Computed values

Within DFT (PBEsol), aluminum monophosphide (Pa-3, cubic) is found to have a hole mass (harmonic mean over directions) of 0.302 m_e, a shear modulus (Hill average) of 49.70 GPa, a Young's modulus (Hill average) of 124.9 GPa, an elastic constant C11 of 148.6 GPa and an elastic constant C12 of 54.18 GPa. YZnGaO4 (R3m, rhombohedral) (-1.6% biaxial strain in the (10-10) plane) was studied in BLYP (remark: doubtful), where its hole mass (harmonic mean over directions) equals 1.637 m_e. ZrNCl (R-3m) (-3% biaxial strain in the (0001) plane) was studied in r2SCAN meta-GGA, where its hole mass (harmonic mean over directions) equals 0.815 m_e. HfSnSi2O8 (I-4m2, tetragonal) was studied in DFT (PBEsol), where its hole mass (harmonic mean over directions) equals 2.337 m_e. Within DFT (PBEsol), beta-disodium disulfide (remark: doubtful) is found to have a hole mass (harmonic mean over directions) of 0.901 m_e. MoWS4 (P-6m2, hexagonal) was studied in optB88-vdW, where its hole mass (harmonic mean over directions) equals 0.728 m_e. NbS2Cl2 (C2/m, monoclinic) (-2.4% uniaxial strain along [001]) was studied in DFT (PBE), where its hole mass (harmonic mean over directions) equals 2.128 m_e. Zn5S3Se2 (Cm) was studied in r2SCAN meta-GGA, where its hole mass (harmonic mean over directions) equals 0.356 m_e. aktashite (Cu6Hg3As4S12) was studied in r2SCAN+D3(BJ), where its hole mass (harmonic mean over directions) equals 0.311 m_e. Within RPBE, CaMg2Bi2 (P-3m1, trigonal) is found to have a hole mass (harmonic mean over directions) of 0.077 m_e, a shear modulus (Hill average) of 21.59 GPa, a Young's modulus (Hill average) of 53.20 GPa, an elastic constant C11 of 64.58 GPa and an elastic constant C12 of 22.36 GPa. When it is measured, the hole mass is 0.46 m_e (single crystal, density-of-states mass from room-temperature Seebeck and Hall data). Within DFT (PBEsol), tantalum(V) oxide (Pmm2, orthorhombic) (-0.5% uniaxial strain along [001]) is found to have a hole mass (harmonic mean over directions) of 1.850 m_e, an energy relative to the unstrained cell of 0.345 meV/atom and a uniaxial stress, positive in tension of -1.628 GPa. Within optB88-vdW, GeSi3O8 (Immm, orthorhombic) (+3% biaxial strain in the (010) plane, other dimensions held) is found to have a hole mass (harmonic mean over directions) of 1.376 m_e. Within WC, tin(IV) oxide (Fd-3m, cubic) (at 1.5 GPa) (remark: doubtful) is found to have a hole mass (harmonic mean over directions) of 3.141 m_e. Within DFT (PBEsol), Sr2HfZrO6 (Pmm2, orthorhombic) (at 12 GPa) (remark: doubtful) is found to have a hole mass (harmonic mean over directions) of 1.239 m_e. β-trisilicon tetranitride (P63/m, hexagonal) (at 10 GPa) was studied in WC, where its hole mass (harmonic mean over directions) equals 0.982 m_e. magnesium titanium trioxide (R-3, rhombohedral) (on the lattice of MgSnO3) was studied in DFT (PBEsol) (remark: doubtful), where its hole mass (harmonic mean over directions) equals 2.170 m_e. Within GFN1-xTB (tight binding), AuCu5I6 (P3m1, trigonal) is found to have a hole mass (harmonic mean over directions) of 1.005 m_e. nickel(II) hexachlorostannate(IV) (R3, rhombohedral) (on the lattice of NiSnBr6) was studied in rev-vdW-DF2 (remark: doubtful), where its hole mass (harmonic mean over directions) equals 5.774 m_e. Within WC, YScAlN3 (P3m1, trigonal) (remark: doubtful: the gap is so narrow that the bands may be inverted) is found to have a hole mass (harmonic mean over directions) of 0.428 m_e. Within revPBE+D3(BJ), BeHgS2 (R3m, rhombohedral) is found to have a hole mass (harmonic mean over directions) of 0.375 m_e. Within DFT-LDA, MgHgAl4O8 (F-43m, cubic) (remark: doubtful) is found to have a hole mass (harmonic mean over directions) of 0.906 m_e. Within revPBE, Pb2TiSnO6 (Amm2, orthorhombic) (remark: doubtful) is found to have a hole mass (harmonic mean over directions) of 0.652 m_e. MgCdS2 (R-3m, rhombohedral) (-0.8% uniaxial strain along [11-20]) was studied in DFT (PBE) (remark: doubtful), where its hole mass (harmonic mean over directions) equals 0.762 m_e. Within DFT (PBE), K6Cl5Br (Cmmm) (remark: doubtful) is found to have a hole mass (harmonic mean over directions) of 1.201 m_e.